DFT results

| crystal | space group | system | functional | remark | result | experiment |
|---|---|---|---|---|---|---|
| Sn2Te5 | C2/m | - | HSE06 | - | theoretical direct band gap 1.114 eV | - |
| Cd2OSe | Cmc2_1 | (110) face, 7.2 Å thick film | HSE06 | doubtful: the cells may differ in a second way, such as a distortion that only some of them made, so their differences needn't come from the stated change | theoretical direct band gap 2.171 eV | - |
| Ge2SeTe | R3m | - | HSEsol | - | theoretical direct band gap 1.417 eV | - |
| BiPSr2Zn | Cmc2_1 | (100) face, 8.8 Å thick film | HSE06 | - | theoretical direct band gap 1.008 eV | - |
| NaAlSe2 | I-42d | (110) surface, 9.4 Å film | revTPSS | - | theoretical direct band gap 3.071 eV | - |
| INa2O6Sc | R-3 | - | HSE06 | - | theoretical direct band gap 4.498 eV | - |
| TiRhAs | F-43m | (110) surface, 10.3 Å film | N12-SX | - | theoretical direct band gap 0.574 eV | - |
| Ag2SrTe2 | C2/c | (110) face, 9.7 Å thick film | HISS | - | theoretical direct band gap 2.072 eV | - |
| AcBi2KLi2 | P-3m1 | (11-20) face, 9.8 Å thick film | PBEsol | - | theoretical direct band gap 0.556 eV | - |
| BaCuPS4 | I-4 | (100) face, 10.1 Å thick film | HISS | - | theoretical direct band gap 3.863 eV | - |
| Cs2H6NaSc | Fm-3m | (110) face, 12.5 Å thick film | PBEsol | - | theoretical direct band gap 2.419 eV | - |
| barium triselenide | Cmcm | (001) face, 8.8 Å thick film | HSE06 | - | theoretical direct band gap 1.499 eV | bulk BaSe3 (P-421m): smallest direct gap 1.7 eV (powder, optical absorption edge) |
| BiLaO2Te | I4mm | - | HSE03 | - | theoretical direct band gap 1.651 eV; harmonic mean of the directional hole effective masses 0.534 mₑ | - |
| MgBeCd2Te4 | Cm | (010) surface, 8.8 Å film | HSE06 | - | theoretical direct band gap 2.706 eV | - |
| cadmium silicon phosphide | I-42d | (110) face, 10.0 Å thick film | HISS+SOC | - | theoretical direct band gap 2.046 eV | bulk CdSiP2 (chalcopyrite, I-42d): smallest direct gap 2.71 eV (90 K, thermoreflectance) |
| AtLaO | P4/nmm | isolated sheet, 2L | HSE06+D3 | - | theoretical direct band gap 4.355 eV | - |